[HSE06@PBE] tetragonal MgZnF₄ (P4̄2₁m), (100) facet, 7.1-Å-thick slab: VBM depth below vacuum = 10.84 eV
[LDA] monoclinic Mo₃S₄Se₂ (Cm), 2D sheet, 1-layer (remark: doubtful): VBM depth below vacuum = 5.70 eV
[r²SCAN+D3(BJ)] monoclinic P₂Se₃ (diphosphorus triselenide) (P2₁/c), 2D sheet, 3L: VBM depth below vacuum = 5.48 eV
[PBE] monoclinic HfWO₄ (P2₁), (100) facet, 9.8-Å-thick slab: VBM depth below vacuum = 4.48 eV
[PBE] orthorhombic HfZrO₄ (hafnium zirconate) (Pmmn), (100) facet, 7.1-Å-thick slab: VBM depth below vacuum = 5.78 eV
[RPBE] rhombohedral Ga₂O₃ (gallia) (R3̄), (112̄0) facet, 10.2-Å-thick slab: VBM depth below vacuum = 7.44 eV
[r2SCAN] Ge5Si (Imm2), (100) surface, 6.1 Å film, hydrogen-capped: VBM depth below vacuum = 4.84 eV
[SCAN] orthorhombic SnGeN₂ (Ima2), (010) facet, 11.5-Å-thick slab: VBM depth below vacuum = 4.62 eV
[r2SCAN] MgO (Fm-3m), (001) surface, 12.7 Å film: VBM depth below vacuum = 5.50 eV; vs expt.: MgO (Fm-3m): ionisation energy 9.1 eV (UPS)
[PBEsol] Cs2SnI6 (Fm-3m), (111) surface, 7.0 Å film: VBM depth below vacuum = 5.80 eV; vs expt.: Cs2SnI6 (Fm-3m): ionisation energy 5.94 eV (powder, 300 K, UPS)
[LDA] ThCr2Si2-type BaRu₂As₂, (101) facet, 3.9-Å-thick slab: VBM depth below vacuum = 4.52 eV
[HSE06] monoclinic MnPS₃ (manganese thiophosphate) (C2/m), 2D sheet, 2L (remark: not the ground state): VBM depth below vacuum = 6.24 eV